Q: What does HSE06 give for CdF6Rh (R-3)?
A: The magnetic moment per atom is 0.1 Bohr magnetons per atom.

Q: What does LDA give for Ge2Rh2U (I4/mmm) (+1.6% uniaxial strain along [100])?
A: The atomic volume is 17 Å3/atom.

Q: What does SevenNet-0+D3(BJ) (machine-learned potential) give for nitrosyl fluoride (NOF) (P212121) (remark: doubtful: it relaxed to a cell whose proportions differ from the given one's by over 8%)?
A: The formation energy from the elements is -0.5 eV atom⁻¹.

Q: What does MACE-MPA-0 (machine-learned potential) give for Pd (Fm-3m)?
A: The VRH shear modulus G is 46.28 GPa, the Young's modulus (Voigt–Reuss–Hill average) is 125.1 GPa, the stiffness matrix element C11 is 170.7 GPa, the stiffness matrix element C12 is 125.5 GPa, the stiffness matrix element C44 is 74.48 GPa and the Hill-averaged Poisson ratio is 0.352.
Experimentally, it has a shear modulus of 43.6 GPa (fcc, 298 K, annealed), a Young's modulus of 124 GPa (fcc), a C11 of 234 GPa, a C12 of 176 GPa (cubic, single crystal, 298 K, adiabatic), a C44 of 71.7 GPa (fcc, 298 K) and a Poisson's ratio of 0.39 (polycrystal, 295 K).